First-principles data

When Zr3PtC (space group Pnma) is calculated with r2SCAN meta-GGA, the mean atomic volume is 17.9 Å3/atom. When monoclinic Mn4RhS8 (space group C2/m) is calculated with r2SCAN meta-GGA, the mean atomic volume is 17.5 Å3/atom. When monoclinic Ca7Hf12O32Pb (space group Cm) is calculated with r2SCAN meta-GGA, the mean atomic volume is 14.2 Å3/atom. When orthorhombic CdHgSTe (space group Pmc21) is calculated with r2SCAN+rVV10, the mean atomic volume is 29.7 Å3/atom. We ran r2SCAN meta-GGA on Sc5Sn (space group Cmcm) and found that its mean atomic volume is 23.6 Å3/atom. We ran r2SCAN meta-GGA on triclinic Ag23F8NaS8 (space group P1) and found that its mean atomic volume is 17.7 Å3/atom. We ran HSE06 hybrid DFT on monoclinic CaFeLaO6Sn (space group Pc) and found that its mean atomic volume is 12.3 Å3/atom. We ran r2SCAN+rVV10 on monoclinic O4STe (space group Cc) and found that its mean atomic volume is 14.4 Å3/atom. When Bi2TiO5 (space group Cmc21) is calculated with DFT (PBEsol), the mean atomic volume is 15.1 Å3/atom. When rhombohedral Cs2GeO12Te3 (space group R-3m) is calculated with HSE06 hybrid DFT, the mean atomic volume is 14.1 Å3/atom. When monoclinic Cd15O8PdTe8 (space group C2) is calculated with r2SCAN meta-GGA, the mean atomic volume is 23.5 Å3/atom. We ran r2SCAN meta-GGA on cubic GeNi2Sc (space group Fm-3m) and found that its mean atomic volume is 13.3 Å3/atom. Experimentally, Ag4Sc (I4/m) has a volume of 17.58 Å³/atom (diffraction). When tetragonal Ag4Sc (space group I4/m) is calculated with r2SCAN meta-GGA, the mean atomic volume is 17.8 Å3/atom. We ran r2SCAN meta-GGA on monoclinic Hf2O6Ti (space group P21/c) and found that its mean atomic volume is 11.1 Å3/atom. When Co2Te3O8 (space group C2/c) is calculated with r2SCAN+U, the mean atomic volume is 14.7 Å3/atom. We ran r2SCANh on monoclinic As16CaMg7Zn16 (space group C2/m) and found that its mean atomic volume is 19.2 Å3/atom. In the lab, O3Tl2 (Ia-3) shows a volume of 14.65 Å³/atom (diffraction). We ran r2SCAN meta-GGA on corundum-type O3Tl2 and found that its mean atomic volume is 14.4 Å3/atom. When orthorhombic Ag3BaIn3 (space group Pmmn) is calculated with r2SCAN meta-GGA, the mean atomic volume is 24.7 Å3/atom. We ran r2SCAN meta-GGA on monoclinic Cu2GeSTe3Zn (space group Cm) and found that its mean atomic volume is 24.8 Å3/atom. When Zr8N5 (space group P-4m2) is calculated with r2SCAN meta-GGA, the mean atomic volume is 15.0 Å3/atom. When tetragonal Fe47Ge16Ni (space group I4/mmm) is calculated with r2SCAN meta-GGA, the mean atomic volume is 12.3 Å3/atom. We ran r2SCAN+rVV10 on orthorhombic AgLa2Ni2 (space group Immm) and found that its mean atomic volume is 20.8 Å3/atom. Experimentally, ZnO (P63mc) has a volume of 11.80 Å³/atom (diffraction). When rock-salt ZnO (space group Fm-3m) is calculated with r2SCAN+rVV10, the mean atomic volume is 9.6 Å3/atom. In the lab, In2O(PO4) (P-1) shows a volume of 12.28 Å³/atom (diffraction). When In2O(PO4) (space group P-1) is calculated with HSEsol, the mean atomic volume is 12.2 Å3/atom. We ran r2SCAN meta-GGA on cubic Co3Ga2MnV2 (space group Pn-3m) and found that its mean atomic volume is 11.9 Å3/atom. We ran DFT (PBEsol) on wurtzite-stannite CdCu2Se4Si and found that its mean atomic volume is 21.9 Å3/atom. We ran r2SCAN+rVV10 on hexagonal GeN3Sc4 (space group P63/mmc) and found that its mean atomic volume is 13.2 Å3/atom. We ran r2SCANh on tetragonal Al32C16OS7Se8 (space group I-4) and found that its mean atomic volume is 15.5 Å3/atom. In experiments on PbSnO3 (Fd-3m), the volume is 15.39 Å³/atom (diffraction). When PbSnO3 (space group I4/m) is calculated with r2SCAN meta-GGA, the mean atomic volume is 17.0 Å3/atom. We ran r2SCAN meta-GGA on LuBi3O6 (space group R-3) and found that its mean atomic volume is 16.9 Å3/atom. We ran vdW-DF3-opt2 on monoclinic Nb3S2Te4 (space group C2/m) and found that its mean atomic volume is 24.1 Å3/atom. We ran r2SCAN meta-GGA on monoclinic As24ClN8Sn16Zn16 (space group P2) (without spin polarization) and found that its mean atomic volume is 21.8 Å3/atom.